DFT results

revPBE predicts that sursassite Mn<sub>2</sub>Al<sub>3</sub>Si<sub>3</sub>O<sub>11</sub>(OH)<sub>3</sub> has an incompressibility of 114 GPa.
Measurements on Ti3GeC2 (P63/mmc) find a shear modulus of 142 GPa, a Young's modulus of 321 GPa (300 K, resonant ultrasound spectroscopy) and a Poisson's ratio of 0.19. MS2 gives Ti<sub>3</sub>GeC<sub>2</sub> MAX phase an aggregate shear modulus of 142 GPa, an effective isotropic Young modulus Y of 341 GPa, an effective isotropic Poisson ratio of 0.202, an elastic stiffness constant C<sub>11</sub> of 384 GPa, an elastic stiffness constant C<sub>12</sub> of 96.2 GPa and an elastic stiffness constant C<sub>13</sub> of 100 GPa.
Experimentally, Nd3Ni13B2 (P6/mmm) has a Debye temperature of 285.9 K (calorimetric). r2SCAN+D4 predicts that Nd<sub>3</sub>Ni<sub>13</sub>B<sub>2</sub> in P6/mmm, #191 has a v<sub>L</sub> of 5.53 km/s, a transverse speed of sound of 2.97 km/s and a T<sub>Debye</sub> of 421 K.
BEEF-vdW predicts that Ag8SiS6 in Pna21 (remark: it relaxed far from the starting structure) has a formation energy of -0.22 eV per atom.
Measurements on CoBr2 (P-3m1) find a band gap of 3.0 eV (film, 1 layer, scanning tunnelling spectroscopy). DFT-HSE06 gives CoBr2 in P-3m1 a calculated direct gap E<sub>g</sub>^dir of 3.59 eV.
In experiments on B4C (B4C type, R-3m), the Poisson's ratio is 0.207. In experiments on B4C (R-3m), the shear modulus is 185 GPa (ceramic, density 2.50 g/cm3, ultrasonic velocity) and the Young's modulus is 448 GPa (ceramic, hot pressed). DFT (LDA) gives B<sub>4</sub>C in Cm, #8 an aggregate shear modulus of 203 GPa, an effective isotropic Young modulus Y of 482 GPa and an effective isotropic Poisson ratio of 0.184.
Experimentally, GaSb (F-43m) has a shear modulus of 34.2 GPa (isotropic average of measured elastic constants), a Young's modulus of 85 GPa (polycrystal, 298 K), a Poisson's ratio of 0.31 (zincblende), a C11 of 88.49 GPa (zincblende, single crystal, 298 K) and a C12 of 40.33 GPa (cubic, single crystal, 298 K). DFT-PBEsol gives zinc-blende GaSb in F-43m an aggregate shear modulus of 31.4 GPa, an effective isotropic Young modulus Y of 78.2 GPa, an effective isotropic Poisson ratio of 0.247, an elastic stiffness constant C<sub>11</sub> of 80.8 GPa, an elastic stiffness constant C<sub>12</sub> of 37.0 GPa and an elastic stiffness constant C<sub>13</sub> of 37.0 GPa.
In experiments on SbTeI (C2/m), the formation enthalpy is -55.9 kJ/mol (at 298 K, by electromotive force measurements). PBE0 predicts that SbTeI in C2/m has a formation energy of -0.26 eV per atom.
HSE06+D3 predicts that CrCl<sub>2</sub> in Pnnm, #58 (remark: D3 may have made this false; in its own antiferromagnetic order) has a magnetic moment per atom of 0.00 μB per atom.
Experimentally, La2S3 (Pnma) has a volume of 25.78 Å³/atom (diffraction). HSE06+D3 gives alpha-La<sub>2</sub>S<sub>3</sub> a volume of 23.9 Å³ per atom.
Experimentally, HfNiSn (F-43m) has a shear modulus of 65.9 GPa (half-Heusler, isotropic polycrystal, printed as c44, RUS), a Young's modulus of 161.1 GPa (half-Heusler, polycrystal, RUS) and a Poisson's ratio of 0.223 (half-Heusler, polycrystal, RUS). vdW-DF-cx gives half-Heusler HfNiSn an aggregate shear modulus of 83.3 GPa, an effective isotropic Young modulus Y of 209 GPa, an effective isotropic Poisson ratio of 0.251, an elastic stiffness constant C<sub>11</sub> of 263 GPa, an elastic stiffness constant C<sub>12</sub> of 78.3 GPa and an elastic stiffness constant C<sub>13</sub> of 78.3 GPa.
In experiments on ZrPt (Pm-3m), the volume is 18.13 Å³/atom (diffraction). MS2 predicts that ZrPt in Cmcm has a volume of 18.8 Å³ per atom.
HSE06+D3 gives CdI2-type MnI<sub>2</sub> (remark: D3 may have made this false) a volume of 31.7 Å³ per atom.
TASK predicts that CsLaP<sub>4</sub>O<sub>12</sub> in P2<sub>1</sub>, #4 (on the r2SCAN structure) has a calculated E<sub>gap</sub> of 6.81 eV.
MS2 gives NbSe<sub>3</sub> in P2<sub>1</sub>/m, #11 a formation energy of -0.73 eV per atom.
In the lab, AuSn4 (phase not stated) shows a formation enthalpy of -9.25 kcal/mol (298.15 K). r2SCANh gives η-AuSn<sub>4</sub> in Ccce, #68 a formation energy of 0.05 eV per atom.
As measured, Mg3(BO3)2 (Pnnm) has a volume of 9.29 Å³/atom (diffraction). r2SCANh predicts that kotoite (Mg<sub>3</sub>(BO<sub>3</sub>)<sub>2</sub>) has a volume of 9.2 Å³ per atom.
In experiments on ZrZn2 (Fd-3m), the saturation moment per atom is 0.0567 μB. PBE0 predicts that cubic Laves phase ZrZn<sub>2</sub> has a magnetic moment per atom of 0.32 μB per atom.
PBE+D3 predicts that MnGeP<sub>2</sub> in I-42d, #122 (remark: D3 may have made this false) has a unit cell dimension a of 5.467 Å and a cell length c of 10.371 Å.
rVV10 predicts that Tl4Nb2S11 in P-1 has a unit cell dimension a of 7.787 Å, a cell length b of 8.929 Å, a cell length c of 13.467 Å, a lattice angle α of 72.67 deg, a β of 88.79 deg and a lattice angle γ of 86.43 deg.
When NdN (Fm-3m) is measured, a = 5.15 Å (NaCl type). B3LYP gives NdN in Fm-3m, #225 a unit cell dimension a of 5.197 Å.
DFT-PBE predicts that CsMnBr<sub>3</sub> in P6<sub>3</sub>/mmc, #194 has a formation energy of -1.25 eV per atom.
Experiment gives IrAs2 (P21/c) a = 6.055, b = 6.072, c = 6.159 Å (powder, on the paper's own axes). optB86b-vdW gives iridarsenite (IrAs<sub>2</sub>) a unit cell dimension a of 6.103 Å, a cell length b of 6.116 Å, a cell length c of 6.210 Å and a β of 113.12 deg.
GLLB-SC gives Sr<sub>2</sub>Bi<sub>2</sub>O<sub>5</sub> in Pnma, #62 (on the r2SCAN structure) a calculated direct gap E<sub>g</sub>^dir of 4.01 eV.
As measured, ZrSiO4 (I41/amd) has a volume of 10.86 Å³/atom (diffraction). DFT-PBEsol gives ZrSiO<sub>4</sub> in I4<sub>1</sub>/amd, #141 a volume of 10.9 Å³ per atom.
r2SCANh gives NaCeP<sub>2</sub>Se<sub>6</sub> in P2<sub>1</sub>/c, #14 (on the r2SCAN+rVV10 structure) a calculated E<sub>gap</sub> of 2.68 eV.
As measured, CsYHgSe3 (Cmcm) has a band gap of 2.54 eV (orthorhombic, single crystal, (001) face, measured on (001) crystal face). HSE06+D3 predicts that CsYHgSe<sub>3</sub> in Cmcm, #63 has a calculated direct gap E<sub>g</sub>^dir of 2.41 eV.
vdW-DF3-opt2 predicts that eulytite (Bi<sub>4</sub>Si<sub>3</sub>O<sub>12</sub>) has a formation energy of -2.15 eV per atom.
DFT-PBE gives chalcopyrite ZnSnP2 in I-42d (remark: without LO-TO splitting) a maximum zone-center phonon frequency (no LO-TO splitting) of 337 cm⁻¹.
In experiments on ZrPd3 (P63/mmc), a = 5.612, c = 9.235 Å. OFR2 predicts that D024 ZrPd<sub>3</sub> in P6<sub>3</sub>/mmc, #194 has a unit cell dimension a of 5.618 Å and a cell length c of 9.227 Å.
As measured, KV4O10 (Cmcm) has a volume of 13.26 Å³/atom (diffraction). optB86b-vdW predicts that KV<sub>4</sub>O<sub>10</sub> in Cmcm, #63 has a volume of 13.2 Å³ per atom.
Measurements on C (Fd-3m) find a smallest direct gap of 7.3 eV (diamond, Γ25'v to Γ15c). HSEsol predicts that C in Fd-3m, #227 has a calculated direct gap E<sub>g</sub>^dir of 7.03 eV.